DFT results

We ran GGA-PBEsol on Al substituting for Zn in Cd2ZnTe3 (I-4m2) (1 in 5) and found that its unit-cell parameter a is 4.508 Å, its c-axis lattice parameter is 19.22 Å, its average distance from the dopant site to its 4 nearest neighbors is 2.700 Å and its change in cell volume per atom is 1.438 %.

We ran GGA-PBE on Ga3Al3P5As (Pmm2) and found that its unit-cell parameter a is 3.923 Å, its cell length b is 11.77 Å and its c-axis lattice parameter is 5.532 Å.

When ordered Zr$_{0.25}$Ti$_{0.75}$Si (Pm) is calculated with GGA-PBE, the unit-cell parameter a is 5.099 Å, the cell length b is 3.688 Å and the c-axis lattice parameter is 6.671 Å.

We ran GGA-PBEsol on ordered GeS$_{0.25}$Te$_{0.75}$ (Pm) and found that its unit-cell parameter a is 4.208 Å, its cell length b is 4.061 Å, its c-axis lattice parameter is 11.66 Å and its cell angle beta (conventional cell) is 92.27 deg.

When Al$_{10}$Sb$_5$PAs$_4$ (P1) is calculated with GGA-PBEsol, the unit-cell parameter a is 7.221 Å, the cell length b is 7.222 Å and the c-axis lattice parameter is 11.03 Å.

We ran GGA-PBEsol on Sn$_2$PbAu$_2$Mg (R3m) and found that its unit-cell parameter a is 4.596 Å and its c-axis lattice parameter is 23.89 Å.

We ran GGA-PBEsol on ordered GeS0.25Se0.25Te0.5 (Cm, no. 8) and found that its unit-cell parameter a is 13.28 Å, its cell length b is 4.024 Å, its c-axis lattice parameter is 7.106 Å, its ρ is 5.833 g/cm³, its mean distance to the closest neighbouring atom is 2.647 Å and its cell angle beta (conventional cell) is 99.91 deg.

We ran GGA-PBE on InBP$_2$ (R3m) (-1% biaxial strain in the (0001) plane, indexed on the ordered cell) and found that its unit-cell parameter a is 3.646 Å and its c-axis lattice parameter is 19.01 Å.

As measured, Na2IrO3 (C2/m) has a = 5.43, b = 9.4, c = 5.61 Å (single crystal, single-crystal XRD, on the paper's own axes). We ran GGA-PBEsol on Na2IrO3 (C2/m) and found that its unit-cell parameter a is 5.465 Å, its cell length b is 9.437 Å and its c-axis lattice parameter is 5.557 Å.

When a boron-on-carbon substitution (B$_{\mathrm{C}}$) (next to 4 Si) in WSiC$_2$ (P3m1) (substituted fraction x = 1/16) is calculated with r²SCAN, the unit-cell parameter a is 3.144 Å, the c-axis lattice parameter is 10.93 Å, the average distance from the dopant site to its 4 nearest neighbors is 1.963 Å and the change in cell volume per atom is 1.006 %.

When a cadmium-on-zinc substitution (Cd$_{\mathrm{Zn}}$) (next to 3 Au) in Zn$_2$AgAuMg$_2$ (P$\bar{6}$m2) (substituted fraction x = 1/12) is calculated with GGA-PBE, the unit-cell parameter a is 4.559 Å, the c-axis lattice parameter is 5.927 Å, the average distance from the dopant site to its 3 nearest neighbors is 2.748 Å and the change in cell volume per atom is 1.458 %.

When D022 zirconium trialuminide (I4/mmm) is calculated with GGA-PBE, the unit-cell parameter a is 3.960 Å and the c-axis lattice parameter is 9.023 Å.